zinc-blende GeSi (space group F4̄3m), -0.8% biaxial strain in the (110) plane by PBEsol -> volume per atom 21.0 Å³/atom
MgO₄Zn₃ (space group Cc), -3% biaxial strain in the (001) plane by LDA -> volume per atom 11.1 Å³/atom
C₄NbSi₃ (space group P3m1) by PBE -> volume per atom 11.4 Å³/atom
Ca3PCl3 (space group Pm-3m) by SevenNet-0 (machine-learned potential) -> volume per atom 26.8 Å³/atom; vs lab value: volume = 26.22 Å³/atom (diffraction)
diamond-cubic germanium (space group Fd3̄m) by r2SCAN -> volume per atom 22.9 Å³/atom; vs lab value: volume = 22.64 Å³/atom (298 K, diffraction)
Cu₄Fe₃In (space group Pmmm) by MACE-MPA-0 (machine-learned potential) -> volume per atom 13.2 Å³/atom
CdHgSSe (space group R3m), -1.5% biaxial strain in the (0001) plane by vdW-DF-cx -> volume per atom 26.2 Å³/atom
Al4N3As (space group P3m1) by LDA -> volume per atom 12.9 Å³/atom
B₆Fe₁₂Ni₈Sn₃ (space group Fm3̄m) by PBE -> volume per atom 10.7 Å³/atom
cuprite copper(I) oxide, -3% uniaxial strain along [111] by PBE+U -> volume per atom 13.8 Å³/atom; vs lab value: unstrained Cu2O (Pn-3m): volume = 12.97 Å³/atom (diffraction)
C₂SiSn (space group Pmm2) by rev-vdW-DF2 -> volume per atom 14.9 Å³/atom
rock-salt aluminum arsenide (space group Fm3̄m) by GFN1-xTB (tight binding) -> volume per atom 16.6 Å³/atom; vs lab value: AlAs (F-43m): volume = 22.67 Å³/atom (diffraction)